Simulation summary

With PBEsol0, we obtain for lead tin oxide (PbSnO3) in Cmcm a calculated lowest direct bandgap of 3.954 eV. Experiment gives PbSnO3 (Fd-3m) a band gap of 2.8 eV (powder, UV-vis diffuse reflectance).
Calculations on the Ga2AlB3N6(010) surface in Cm (4.3-Å-thick slab) with HSE03 yield a calculated lowest direct bandgap of 1.660 eV.
With DFT (PBE), we obtain for In3P2As in P3m1 a calculated lowest direct bandgap of 0.393 eV.
With HSEsol, we obtain for CdCl2-type CdBr2 in R-3m a calculated lowest direct bandgap of 4.064 eV. Experimentally, it has a band gap of 4.5 eV.
With HSE06@PBE, we obtain for the tetragonal LiBO2(110) surface (8.9-Å-thick slab) a calculated lowest direct bandgap of 7.359 eV. As measured, bulk LiBO2 (P21/c) has an optical gap of 7.56 eV (vacuum-UV transmission cutoff).
Calculations on the (11-20) facet of lead cadmium telluride (PbCdTe2) in R-3m (4.4-Å-thick slab) with WC yield a calculated lowest direct bandgap of 1.413 eV.
Calculations on the cotunnite-type CaH2(010) surface (3.5-Å-thick slab) with DFT (PBEsol) yield a calculated lowest direct bandgap of 3.375 eV.
With HSE06@PBE, we obtain for Ge2SeS in Pmc21 a calculated lowest direct bandgap of 1.724 eV. When Ge2SeS (alloy, Pnma) is measured, the smallest direct gap is 1.38 eV (polarised absorption and photoreflectance).
Calculations on a (110)-oriented film of indium arsenide (InAs) (around 11 angstroms thick, outermost arsenic swapped out for antimony) with DFT (r2SCAN) yield a calculated lowest direct bandgap of 0.759 eV.
Calculations on the Al2PAs(11-20) surface in R3m (7.9-Å-thick slab) with revPBE+D3(BJ) yield a calculated lowest direct bandgap of 1.626 eV.
Calculations on the B1 MgO(110) surface (8.9-Å-thick slab) with HSE06@PBE yield a calculated lowest direct bandgap of 3.670 eV. As measured, bulk MgO (rock salt, Fm-3m) has a band gap of 7.7 eV.
Calculations on the tetragonal HfSrO3(100) surface (5.7-Å-thick slab) with DFT (PBEsol) (remark: doubtful) yield a calculated lowest direct bandgap of 3.779 eV. When HfSrO3 (Pnma) is measured, the band gap is 6.1 eV (film, spectroscopic ellipsometry).